Simulation summary

- tetragonal Sr3CaLi2 (P4/mmm): hybrid DFT (HSE06) lowest q = 0 optical phonon frequency ν_opt (minus sign if imaginary) 44.48 cm-1
- rhombohedral Co2NiAl2 (R3m): hybrid DFT (HSE06) (remark: doubtful) E_form -0.44 eV/atom
- orthorhombic SrYAgSe3 (Cmcm): DFT-PBEsol static dielectric constant κ 18.0
- trigonal CaTlO6I (P312): hybrid DFT (HSE06) calculated E_gap 3.23 eV
- AlB2-type MnB2, +1.5% [1-100] uniaxial strain, lateral dimensions fixed: hybrid DFT (HSE06) calculated E_gap 0.00 eV [experiment: unstrained MnB2 (P6/mmm): band gap 0 eV (a metal, no gap)]
- pyrochlore Lu2V2O7, pressurized to 6 GPa: revTPSS mean density of states in a window of roughly ±0.4 eV centred on EF 0.302 states/eV per atom, spin polarisation in the vicinity of the Fermi level 99.18 %, maximum local spin moment 0.976 μ_B [experiment: Lu2V2O7 (Fd-3m) at ambient pressure: ordered moment 0.95 μB (powder, for V, 5 K, SQUID saturation moment per V)]
- moissanite-6H (SiC), biaxial ε∥ = +3%, (11-20) plane: r2SCAN+D3(BJ) calculated E_gap 2.07 eV [experiment: unstrained SiC (6H, P63mc): band gap 3.0 eV (UV-Vis-NIR transmission)]
- monoclinic SrCuBiSe3 (P21/m): DFT (r2SCAN) (remark: doubtful) directional harmonic mean hole mass ⟨1/mh*⟩⁻¹ 1.275 m₀
- cubic MgHfIrZn (F-43m), cell parameters taken from MgTiIrZn: SevenNet-0 (machine-learned potential) (remark: without LO-TO splitting) highest phonon wavenumber at q = 0 (without LO–TO splitting) 281 cm-1
- In3AlAs2Sb2 (P3m1), -2% uniaxial strain along [0001]: DFT (r2SCAN) average transverse strain 0.475 %
- tetragonal TiPd (P4/nmm): DFT-PBEsol E_form -0.53 eV/atom
- trigonal CsRbLiRhBr6 (P3m1), biaxial ε∥ = +3%, (11-20) plane: DFT (r2SCAN) static dielectric constant κ 7.8
- cubic Ba2SrNa (F-43m), cell parameters taken from Ba2SrCa: DFT-PBEsol calculated E_gap 0.00 eV
- rhombohedral BiAlF6 (R-3), pressurized to 4 GPa: DFT (r2SCAN) average volume per atom 12.4 A^3/atom
- tetragonal YRu2Ga2C (P4/mmm): DFT (r2SCAN) (remark: doubtful; without LO-TO splitting) highest phonon wavenumber at q = 0 (without LO–TO splitting) 490 cm-1
- rhombohedral Cs4BeBi2 (R-3m): SG4 (remark: without LO-TO splitting) highest phonon wavenumber at q = 0 (without LO–TO splitting) 649 cm-1